| compound | symmetry | system | theory | remark | result | experiment |
|---|---|---|---|---|---|---|
| Pb₂SnTiS₆ | Amm2 | at 4 GPa | DFT-PBEsol | - | density 5.828 g/cm³; mean distance to the nearest neighbour 2.395 Å; shortest distance from Ti to its first shell of neighbours 2.235 Å; longest distance from Ti to its first shell of neighbours 2.356 Å; change in volume -19.04 % | - |
| Mo₄SSe₇ | Pm | +2% uniaxial strain along [100], other dimensions held | PBE0@PBE | - | theoretical band gap 1.94 eV | - |
| carbon (C) | - | freestanding sheet, +1% biaxial strain in its plane | DFT-r2SCAN | - | work function 4.36 eV | - |
| hafnium carbide (HfC) | Fm3̄m | on the lattice of TiC | MACE-MPA-0 (machine-learned potential) | - | shear modulus (Hill average) 290.5 GPa; Young's modulus (Hill average) 739.5 GPa; elastic constant C11 1117 GPa; elastic constant C12 255.8 GPa; elastic constant C44 222.2 GPa; Poisson's ratio (Hill average) 0.273 | unstrained HfC (B1 NaCl, Fm-3m): shear modulus 193 GPa; unstrained HfC (NaCl type, Fm-3m): Poisson's ratio 0.166 (298 K, sample density 11.94 g/cm3, not fully dense); unstrained HfC (rocksalt, Fm-3m): Young's modulus 420 GPa (298 K) |
| SnC₃O₈ | C2 | - | DFT-PBE | - | formation energy -0.86 eV per atom | - |
| Ge3N4 | P31c | +1% biaxial strain in the (0001) plane | PET-OMat-S (machine-learned potential) | - | energy relative to the unstrained cell 2.677 meV/atom; mean in-plane stress, positive in tension 3.283 GPa | - |
| BaPbRu₂O₆ | Imm2 | - | DFT (LDA) | - | density of states within about 0.2 eV of the Fermi level 0.768 states/eV per atom; spin polarisation near the Fermi level 0.83 %; largest spin moment on one atom 0.571 μB | - |
| AlInO₃ | R3̄c | on the lattice of ScInO3 | DFT-PBE | - | hole mass (harmonic mean over directions) 0.487 m_e | - |
| TaNbP2 | Imm2 | +1.6% biaxial strain in the (001) plane, other dimensions held | DFT-PBE | without LO-TO splitting | highest zone-center phonon 379 cm⁻¹ | - |
| Ca3Ag3SbPAs | P-6 | +1% biaxial strain in the (0001) plane | DFT-PBEsol | - | volume 21.5 Å³ per atom | - |
| InScAl₂N₄ | P3m1 | +2% biaxial strain in the (10-10) plane, other dimensions held | DFT-r2SCAN | - | hole mass (harmonic mean over directions) 0.813 m_e; energy relative to the unstrained cell 12.05 meV/atom; mean in-plane stress, positive in tension 7.328 GPa | - |
| SnGe | P6₃mc | - | DFT-PBE | - | bulk modulus 46 GPa | - |
| ZB gallium arsenide | - | - | GFN1-xTB (tight binding) | - | Vickers hardness (empirical estimate) 4.361 GPa; longitudinal speed of sound in a polycrystal 4.354 km/s; transverse speed of sound in a polycrystal 2.407 km/s; elastic Debye temperature 276.5 K | microindentation hardness 7.5 GPa, longitudinal speed of sound 5.24 km/s, transverse speed of sound 3.35 km/s (single crystal, 300 K, piezoelectrically active shear mode), Debye temperature 344 K (cubic) |
| In3SbP2 | I-4m2 | -1.5% biaxial strain in the (110) plane, other dimensions held | DFT-PBE | - | energy relative to the unstrained cell 4.653 meV/atom; mean in-plane stress, positive in tension -1.741 GPa | - |
| MoCu | P4/nmm | - | PET-OMat-S (machine-learned potential) | - | lowest optical phonon at the zone centre (negative if imaginary) -79.48 cm⁻¹ | - |
| Cd₅ZnO₆ | P3̄m1 | - | RPBE+D3 | doubtful: it includes the strain energy of another functional's geometry | formation energy -1.01 eV per atom | - |
| TiReSe₄ | P6̄m2 | - | DFT-r2SCAN | - | magnetic moment 0.14 μB per atom | - |
| yttrium tantalate (YTaO₄) | P2₁/c | - | DFT-PBE | doubtful | hole mass (harmonic mean over directions) 2.208 m_e | - |
| CuPt-ordered In₂PAs | R3m | - | rSCAN | - | theoretical smallest direct gap 0.482 eV | - |
| SnSi₄Ge₅ | Imm2 | - | PET-OMAD-S (machine-learned potential) | - | shear modulus (Hill average) 38.18 GPa; Young's modulus (Hill average) 96.86 GPa; Poisson's ratio (Hill average) 0.269; Vickers hardness (empirical estimate) 5.765 GPa; longitudinal speed of sound in a polycrystal 5.241 km/s; transverse speed of sound in a polycrystal 2.949 km/s | - |
| Nb₂VFe₉ | P6₃mc | - | DFT-PBE | - | magnetic moment 1.08 μB per atom | - |
| Ge2MnS4 | - | sheet | rev-vdW-DF2 | - | work function 5.77 eV | - |
| Cu2PbO2 | C2/c | - | DFT-PBE | - | lattice constant a 8.268 Å; lattice constant b 8.461 Å; lattice constant c 6.103 Å; density 7.709 g/cm³; mean distance to the nearest neighbour 1.955 Å; β of the conventional cell 132.3 ° | a = 8.223, b = 8.289, c = 6.015 Å (diffraction, on the paper's own axes) |
| Ga2AlP3 | I-4m2 | -0.75% biaxial strain in the (001) plane | DFT-PBEsol | - | lowest optical phonon at the zone centre (negative if imaginary) 92.99 cm⁻¹ | - |
| RbLi₂Sb | Fm3̄m | - | MACE-MPA-0 (machine-learned potential) | - | formation energy -0.41 eV per atom | - |
| Zn₃S₄ | Fd3̄m | - | PET-OMat-S (machine-learned potential) | - | formation energy -0.32 eV per atom | - |
| W₂ZrTiN₄ | Cmmm | at 2 GPa | DFT-PBEsol | - | lattice constant a 6.152 Å; lattice constant b 8.661 Å; lattice constant c 3.043 Å; density 11.53 g/cm³; mean distance to the nearest neighbour 2.127 Å; mean distance from the W site to its 6 nearest neighbours 2.166 Å | - |
| In2Ga2Se3Te | - | sheet, +0.75% biaxial strain in its plane | DFT-PBE | - | theoretical band gap 1.16 eV | - |
| SiSn | R3m | - | AM05 | - | electron effective mass 0.12 electron masses | - |
| NiAs-type chromium antimonide | P6₃/mmc | - | MACE-MPA-0 (machine-learned potential) | without LO-TO splitting | highest zone-center phonon 200 cm⁻¹ | - |
| GaAl₂As₂Sb | P3m1 | - | B3PW91 | - | theoretical band gap 1.09 eV | - |
| Ba3Ni4Si16 | I4/mmm | - | DFT-PBE | - | lattice constant a 6.066 Å; lattice constant c 22.00 Å | - |